{"formula": "NaNiO2", "sg": "#63", "case": "FM ordering", "xc": "GGA-PBEsol", "maximum local spin moment [μB]": 0.703, "experiment": "NaNiO2 (monoclinic Jahn-Teller distorted layered structure, C2/m): ordered moment = 1 μB (powder, for Ni, neutron diffraction)"}
{"formula": "LiGaF4", "sg": "#215", "xc": "GGA-PBEsol", "density [g/cc]": 3.360, "average nearest-neighbor distance [angstrom]": 1.801, "cell length a [angstrom]": 4.225, "mean Ga-site bond distance (CN = 4) [angstrom]": 1.786}
{"formula": "Zr5C2N3", "sg": "#12", "case": "[010]–[100] shear strain: +3.6%", "xc": "GGA-PBE", "density of states within about 0.2 eV of the Fermi energy [states/eV per atom]": 0.252, "strain energy per atom [meV per atom]": 9.478, "shear stress component [GPa]": 6.745}
{"formula": "PbSrZr2O6", "sg": "Cmmm", "xc": "SevenNet-0+D3(BJ) (machine-learned potential)", "G_Hill [GPa]": 80.04, "polycrystalline Young's modulus (Hill) [GPa]": 204.8, "Poisson's ratio (Voigt–Reuss–Hill average)": 0.279, "longitudinal wave speed c_L in a polycrystal [km/s]": 6.258, "aggregate shear-wave velocity V_S [km/s]": 3.464, "Debye characteristic temperature from elastic data [K]": 473.7}
{"formula": "IrCo2Ni", "sg": "R-3m", "case": "on the lattice of FeCo2Ni", "xc": "GGA-PBE", "bulk resistivity × MFP, directional mean [10⁻¹⁶ Ω m²]": 4.896, "ab-plane ρ × λ [10⁻¹⁶ Ω m²]": 4.514, "ρ_0λ along c [10⁻¹⁶ Ω m²]": 5.894}
{"formula": "ordered Ge0.5Si2.5N4", "sg": "#6", "case": "-0.75% biaxial strain parallel to (001)", "xc": "GGA-PBE", "CBM effective mass [m_e]": 0.47}
{"formula": "Cd2Zn2S3Se", "sg": "#156", "xc": "B3LYP", "calculated E_g [eV]": 2.2}
{"formula": "CsCl-type CoSi", "xc": "GGA-PBE", "volume [Å^3/atom]": 11}